Bi<sub>2</sub>Te<sub>2</sub>Se (Immm) was studied in DFT (PBEsol) (remark: without LO-TO splitting), where its highest zone-center phonon equals 134 cm⁻¹. In the lab, Bi2Te2Se (R-3m) shows a highest zone-centre phonon of 157.7 cm⁻¹ (8 K, Raman scattering). Lu<sub>2</sub>YF<sub>3</sub>Br<sub>6</sub> (C2/m) (+0.5% [001] uniaxial strain) was studied in r2SCAN+D3(BJ) (remark: without LO-TO splitting), where its highest zone-center phonon equals 521 cm⁻¹. SnPb (R-3m) (-2% [1-100] uniaxial strain) was studied in PET-OMat-S (machine-learned potential) (remark: without LO-TO splitting), where its highest zone-center phonon equals 157 cm⁻¹. Within DFT (PBEsol), hexagonal perovskite Ta<sub>4</sub>Ba<sub>5</sub>O<sub>15</sub> (+1.6% [1-100] uniaxial strain) (remark: without LO-TO splitting) is found to have a highest zone-center phonon of 846 cm⁻¹. Within r2SCAN+D3(BJ), CdMgSSe (Pmc2<sub>1</sub>) (remark: without LO-TO splitting) is found to have a highest zone-center phonon of 354 cm⁻¹. K2CdZrO4 (I-4) was studied in r2SCAN+D3(BJ)-ATM (remark: without LO-TO splitting), where its highest zone-center phonon equals 718 cm⁻¹. NiAgV<sub>6</sub> (Pm-3) was studied in DFT (PBEsol) (remark: without LO-TO splitting), where its highest zone-center phonon equals 300 cm⁻¹. SnCd<sub>2</sub>S<sub>2</sub>Te (P3m1) (using the Pb<sub>2</sub>SnS<sub>2</sub>Te cell parameters) was studied in r2SCAN meta-GGA (remark: without LO-TO splitting), where its highest zone-center phonon equals 252 cm⁻¹. Within rev-vdW-DF2, PdRuSc<sub>2</sub> (P4/mmm) (remark: without LO-TO splitting) is found to have a highest zone-center phonon of 322 cm⁻¹. AgTi<sub>2</sub> (I4/mmm) (-1.5% [001] uniaxial strain) was studied in WC (remark: without LO-TO splitting), where its highest zone-center phonon equals 301 cm⁻¹. AlV<sub>2</sub>O (P6<sub>3</sub>/mmc) was studied in DFT (PBEsol) (remark: without LO-TO splitting), where its highest zone-center phonon equals 567 cm⁻¹. Within r2SCAN meta-GGA, Cs$_{3}$TaS$_{2}$Se$_{2}$ (Fmm2, No. 42) (+2% (001) biaxial strain) (remark: without LO-TO splitting) is found to have a highest zone-center phonon of 430 cm⁻¹.